Compound & Symmetry & System & expt. & Functional & Remark & Result \\
\hline
Rb$_{2}$ZrCl$_{4}$Br$_{2}$ & No. 139 & cell parameters taken from Rb$_{2}$TiCl$_{4}$Br$_{2}$ & unstrained Rb2ZrCl4Br2 (alloy, Fm-3m): optical gap = 3.78 eV (optical band gap) & r2SCAN+rVV10+SOC & - & computed smallest direct gap 3.285 eV \\
Zr$_{2}$BC & No. 38 & - & - & DFT-r2SCAN & - & formation energy -0.55 eV atom⁻¹ \\
Hf3C2N & I4/mmm & - & - & DFT (LDA) & - & atomic volume 11.6 Å³ per atom \\
Zr$_{2}$TiAu intermetallic & No. 123 & +1.6% biaxial strain in (100), no Poisson relaxation & - & DFT-PBEsol & - & minimum optical phonon frequency ω$_{min}$ at the Γ point (imaginary modes negative) 85.10 cm^-1 \\
HfNbPd & P4/nmm & - & - & SCAN & - & formation energy -0.50 eV atom⁻¹ \\
double perovskite Cs2NaInCl6 & - & in the Cs2AgInCl6 lattice & unstrained Cs2NaInCl6 (Fm-3m): highest zone-centre phonon = 292 cm⁻¹ (powder, Raman spectroscopy) & DFT-r2SCAN & without LO-TO splitting & highest phonon wavenumber at q = 0 (without LO–TO splitting) 293 cm^-1 \\
CClF$_{3}$ & No. 36 & under 8 GPa & - & HSE06+D3 & - & minimum optical phonon frequency ω$_{min}$ at the Γ point (imaginary modes negative) 66.30 cm^-1 \\
SrHOI & P63mc & at 1.5 GPa & - & HSE06+BSE & - & refractive index at λ = 589 nm from the Bethe–Salpeter equation 2.024 \\